Calculated properties

derived from displacements and Berry phases for the dielectric response (r2SCAN) predicts that Cu2MnSiS4 (Pmn21) has an average polar-mode frequency ⟨ω⟩ of 269 cm⁻¹. r2SCAN+U predicts that SrV3O7 (Pmmn) has a cell volume per atom of 13.6 Å^3/atom. Measurements on it find a volume of 13.45 Å³/atom (262 K, diffraction). r2SCAN+D4 gives Sb3TeSe2 (P-3m1, trigonal) a modulus of rigidity of 19 GPa and an E of 48 GPa. r2SCAN, from the optical spectrum predicts that Li2Ti3O6 (Fddd, orthorhombic) has a plasma frequency of the Drude term of 2.83 eV. G₀W₀@r2SCAN predicts that YCoSi2 (Cmcm) has a τe at 2 eV (G₀W₀) of 7.8 fs, an electron λ_inel (2 eV, G₀W₀) of 3.6 nm, an electron λ_inel (5 eV, G₀W₀) of 1.1 nm, a quasihole lifetime at 2 eV from one-shot GW of 3.4 fs and an inelastic mean free path (IMFP) of 2 eV holes from G₀W₀ of 0.7 nm. Boltzmann equation in r2SCAN gives ordered Mg0.5Hg0.5Se (Pmn2_1, orthorhombic) an off-diagonal share of the lattice thermal conductivity at 300 K from r2SCAN Boltzmann transport of 11.72 %, a lattice thermal conductivity anisotropy ratio κ_max/κ_min at 300 K (BTE, r2SCAN) of 2.35, a r2SCAN BTE phonon thermal conductivity κph in the direction of poorest heat conduction at 300 K of 0.50 W/(m K), an average relative linewidth ⟨Γ/ω⟩ at 300 K from the r2SCAN phonon Boltzmann equation of 5.16 % and a lattice thermal conductivity (κxx + κyy + κzz)/3 at 300 K in r2SCAN of 0.826 W/(m K). r²SCAN gives Zr2AlN MAX phase a magnetic moment per atom of 0.00 μB/atom. r2SCAN, of the electrons alone, at long wavelengths gives Ga7BN8 (Cm, monoclinic) a birefringence magnitude of 0.031 and a n of 2.332. LDA gives columbite-type MgNb2O6 (compare: mixture) a calculated Eg (LDA) of 3.68 eV. In the lab, it shows an optical gap of 4.2 eV (single crystal, 15 K, optical absorption edge). r2SCAN with the gap of HSE06, with independent particles gives monoclinic Sr2SiO4 a film extinction coefficient at 365 nm of 0.00 and a real part of the film's complex refractive index at 365 nm of 1.78. r²SCAN gives TmBiO3 (R3c, rhombohedral) a density ρ of 9.25 g/cm³ and a formation energy ΔEcp relative to the most competing phases of 42 meV per atom. HSE06 predicts that Hg3BeS4 (I-42m) has a 300 K lattice thermal conductivity (LTC) along a from the Peierls–Boltzmann equation using HSE06 of 1.25 W/(m K), a HSE06 phonon thermal conductivity in the b direction at 300 K from Boltzmann transport theory of 1.25 W/(m K), a lattice thermal conductivity along the c axis at 300 K (BTE, HSE06) of 1.08 W/(m K), a MFP below which phonons contribute 50% of κ_lat at 300 K (HSE06, BTE) of 62.3 nm, a directionally averaged lattice thermal conductivity κL of the isotopically pure crystal at 300 K from the HSE06 phonon BTE of 1.20 W/(m K) and a fraction of the scattering of heat-carrying phonons arising from four-phonon (4ph) processes in an HSE06 Boltzmann transport calculation at 300 K of 28.5 %. r2SCAN with independent particles and HSE06's gap gives stibioclaudetite (SbAsO3) an Abbe number Vd of 24.0, a variation of the optical absorption onset with polarisation of 0.23 eV, a high-frequency dielectric constant ε∞ in the independent-particle approximation of 4.30, a maximum theoretical power conversion efficiency (PCE) of a solar absorber layer 500 nm thick of 0.0 % and an α(589 nm) of 0.00 per μm. HSE06 gives InGeTe3 (P-31m, trigonal) a calculated Eg (direct) of 1.12 eV. HSE06 predicts that monoclinic Sm2MoO6 has a density ρ of 6.72 g/cm³ and a formation energy ΔEcp relative to the most competing phases of -53 meV per atom. r2SCAN+U gives CaCr3(P2O7)2 (P2_1/c, monoclinic) a cell volume per atom of 11.8 Å^3/atom.